DFT results

Task: estimate the DFT (r2SCAN) result for SrSnS2 (Pm).
Answer: electron density-of-states effective mass 0.22 m0, m*e along the lightest axis 0.08 m0, electron effective mass in the heaviest direction 0.79 m0, vertical energy gap from the conduction band edge to the next band up 0.68 eV, density of states effective mass of holes mdh 0.10 m0 and mh* along the lightest direction 0.07 m0

In experiments on BPS4 (alloy, Ibam), the band gap is 3.3 eV (UV-vis-NIR spectroscopy).
Task: estimate the hybrid DFT (HSE06) result for boron thiophosphate (I222).
Answer: theoretical smallest valence-to-conduction band separation at the same k-point 3.34 eV

Q: What does DFT (r2SCAN) give for GaRhO3 (R-3)?
A: The density is 7.19 g/cm3 and the atomisation energy per atom is 4.79 eV atom⁻¹.

Task: estimate the DFT (r2SCAN) result for Ca3N2 (Pbcn).
Answer: mean refractive index change per unit pressure -4.37 10⁻³ per GPa, highest photoelastic stress coefficient 9.78 per TPa, maximum acousto-optic figure of merit M2 for longitudinal waves 1.76 10⁻¹⁵ s³/kg and max. Brillouin FOM (n⁷p²/ρv) 207.7 10⁻⁹ m² s/kg